Simulation summary

NiRu in P4/mmm, No. 123; DFT-PBEsol; average DOS within approximately ±0.2 eV of the Fermi level 1.357 states/eV per atom; average band velocity magnitude at EF 3.758 10⁵ m/s; isotropically averaged Drude plasma energy 7.532 eV; bare in-plane plasma frequency ωp,ab 7.716 eV; free-carrier plasma energy in the c direction 7.149 eV; direction-averaged ρλ 4.344 10⁻¹⁶ Ω m²
CI₄Pb₄ in I4/mmm, No. 139; DFT (LDA); average DOS within approximately ±0.2 eV of the Fermi level 0.283 states/eV per atom
AlV in P-6m2, No. 187; DFT-PBE; average DOS within approximately ±0.2 eV of the Fermi level 0.690 states/eV per atom; average band velocity magnitude at EF 3.663 10⁵ m/s
O₆RuSr₂Zr in I4/m, No. 87, under uniaxial strain of +2.4% in the [100] direction; rev-vdW-DF2; average DOS within approximately ±0.2 eV of the Fermi level 0.271 states/eV per atom; spin polarization around the Fermi energy -92.23 %; largest atomic spin magnetic moment 1.409 μB
O₆PbRu₂Sn in P4/mmm, No. 123; PBEsol+U; average DOS within approximately ±0.2 eV of the Fermi level 0.565 states/eV per atom; spin polarization around the Fermi energy -2.15 %; largest atomic spin magnetic moment 1.011 μB
Co₂GeRu₂SiZn₂ in P-4m2, No. 115, strained +2.25% in shear between [100] and [001]; DFT-PBEsol (remark: doubtful); average DOS within approximately ±0.2 eV of the Fermi level 0.391 states/eV per atom
RuPt2 in P-3m1; DFT (LDA); average DOS within approximately ±0.2 eV of the Fermi level 1.323 states/eV per atom; average band velocity magnitude at EF 4.090 10⁵ m/s
Co₂IrNi in P4/mmm, No. 123; DFT-PBE; average DOS within approximately ±0.2 eV of the Fermi level 1.532 states/eV per atom; average band velocity magnitude at EF 2.548 10⁵ m/s; spin polarization around the Fermi energy -35.12 %; largest atomic spin magnetic moment 1.545 μB
BiO₃Ru in R3c, No. 161; DFT-PBE; average DOS within approximately ±0.2 eV of the Fermi level 0.688 states/eV per atom; modulus of rigidity (Hill average) 54.79 GPa; Hill-averaged Young's modulus 146.6 GPa; elastic tensor component C11 265.7 GPa; elastic tensor component C12 185.3 GPa; elastic tensor component C13 100.0 GPa
LaZn3B in Pm-3m, at 4 GPa; DFT (r2SCAN); average DOS within approximately ±0.2 eV of the Fermi level 0.722 states/eV per atom
palladium ditelluride (PdTe₂) in P-3m1, No. 164, strained +3.38% in shear between [1-100] and [0001]; TPSS; average DOS within approximately ±0.2 eV of the Fermi level 0.481 states/eV per atom; E_strained − E_unstrained 1.440 meV per atom; shear stress 0.605 GPa
FePdPt₂ in Pmmm, No. 47; DFT-PBEsol; average DOS within approximately ±0.2 eV of the Fermi level 0.954 states/eV per atom; average band velocity magnitude at EF 3.648 10⁵ m/s; spin polarization around the Fermi energy -3.75 %; largest atomic spin magnetic moment 3.037 μB
CNTa₂ in P3m1, No. 156, -1% isotropic strain within the (0001) plane; rev-vdW-DF2; average DOS within approximately ±0.2 eV of the Fermi level 0.568 states/eV per atom; average band velocity magnitude at EF 3.569 10⁵ m/s
Ge₃Ni₂Pt₂Si in Pm, No. 6, -1% isotropic strain within the (001) plane; DFT-PBE; average DOS within approximately ±0.2 eV of the Fermi level 0.360 states/eV per atom
AgAu₂ in Cmcm, No. 63; vdW-DF2; average DOS within approximately ±0.2 eV of the Fermi level 0.274 states/eV per atom
L12 PtNi3 in Pm-3m, at 4 GPa; DFT-PBE; average DOS within approximately ±0.2 eV of the Fermi level 1.616 states/eV per atom; average band velocity magnitude at EF 2.534 10⁵ m/s; spin polarization around the Fermi energy -65.35 %; largest atomic spin magnetic moment 0.706 μB; isotropically averaged Drude plasma energy 6.486 eV; direction-averaged ρλ 4.794 10⁻¹⁶ Ω m²
IrPtSi2 in P21/m, +1% biaxial strain in the (010) plane; DFT-PBEsol; average DOS within approximately ±0.2 eV of the Fermi level 0.143 states/eV per atom; E_strained − E_unstrained 3.424 meV per atom; direction-averaged in-plane stress σip (positive for tension) 3.721 GPa
NbO2 in I41/amd, +1.5% biaxial strain in the (001) plane; DFT-PBEsol; average DOS within approximately ±0.2 eV of the Fermi level 0.276 states/eV per atom; E_strained − E_unstrained 10.83 meV per atom; direction-averaged in-plane stress σip (positive for tension) 9.934 GPa
Ag₅CuSn₂ in Pm, No. 6, under uniaxial strain of -1% in the [100] direction; DFT-PBEsol; average DOS within approximately ±0.2 eV of the Fermi level 0.254 states/eV per atom; E_strained − E_unstrained 0.478 meV per atom; stress along the uniaxial loading direction (positive for tension) -0.859 GPa
NbO₄Ru in Cmmm, No. 65; WC; average DOS within approximately ±0.2 eV of the Fermi level 0.670 states/eV per atom; spin polarization around the Fermi energy -9.92 %; largest atomic spin magnetic moment 0.135 μB
Pt₂Se₆Sn in P-3m1, No. 164, +1% isotropic strain within the (0001) plane; DFT (LDA); average DOS within approximately ±0.2 eV of the Fermi level 0.148 states/eV per atom
AlCHfW in P-6m2, No. 187, P = 8 GPa; DFT (r2SCAN); average DOS within approximately ±0.2 eV of the Fermi level 0.521 states/eV per atom
AuAg3Sn4 in C2/m; DFT-PBEsol; average DOS within approximately ±0.2 eV of the Fermi level 0.362 states/eV per atom
AsCuMn in Pmm2, No. 25, +1% isotropic strain within the (001) plane; DFT (r2SCAN); average DOS within approximately ±0.2 eV of the Fermi level 0.428 states/eV per atom; spin polarization around the Fermi energy -10.19 %; largest atomic spin magnetic moment 3.688 μB [experiment: AsCuMn (Pnma): ordered moment = 4.3 μB (for Mn, give or take 0.2, at 6 K, by neutron diffraction, on a single crystal of Cu₀.₉₈Mn₀.₉₆As)]